Simulation summary

| formula | space group | method | result | experiment |
|---|---|---|---|---|
| Al2KPt2 | I4/mmm, tetragonal | r²SCAN+rVV10 | density 8.23 g/cm³; energy above competing phases 228 meV/atom; cohesive energy 4.78 eV/atom; states at Fermi level 0.39 per eV per atom | - |
| Cu3Li3Si4Zn2 | P-6m2, hexagonal | a learned potential, which relaxed it where DFT didn't | volume, as a learned potential alone relaxes it 13.41 Å³ per atom; formation energy, as a learned potential alone relaxes it 0.002 eV per atom; energy above rivals, as a learned potential alone relaxes it 180 meV per atom | - |
| NaO3RbSi | Cmce, orthorhombic | HSE06 | calculated least direct gap 4.87 eV | - |
| H3HfIr | Cmcm, orthorhombic | r2SCAN | formation energy -0.4 eV per atom | - |
| HKS | R3m, rhombohedral | r2SCAN | formation energy -0.9 eV per atom | HKS (R-3m): formation enthalpy -63.2 kcal/mol (298 K) |
| Al2Ge2La | P-3m1, trigonal | isotropic Eliashberg theory in r²SCAN | superconducting temperature by isotropic Eliashberg theory 0.2 K | - |
| C2Cu2NTi4 | P-3m1, trigonal | r2SCAN | formation energy -0.9 eV per atom | - |
| LaNbO4 | Cmc2_1, orthorhombic | r2SCAN | calculated band gap 3.4 eV | LaNbO4 (monoclinic fergusonite, C2/c): band gap 4.35 eV (powder, UV-vis diffuse reflectance) |
| GeLaRhSi | Cmcm, orthorhombic | PBEsol, Reuss's bound at 300 K | Reuss bulk modulus at 300 K by PBEsol 113 GPa | - |
| LiO4Re | I4_1/a, tetragonal | r2SCAN | formation energy -1.9 eV per atom | LiO4Re (phase not stated): formation enthalpy -253.4 kcal/mol, or -1.831 eV/atom (298 K) |
| Cl3Na4PZn | P-3m1, trigonal | HSE06 | calculated least direct gap 2.40 eV | - |
| GeSSeSr | Cmc2_1, orthorhombic | r²SCAN+rVV10 | density 4.57 g/cm³; energy above competing phases 20 meV/atom; cohesive energy 4.32 eV/atom | - |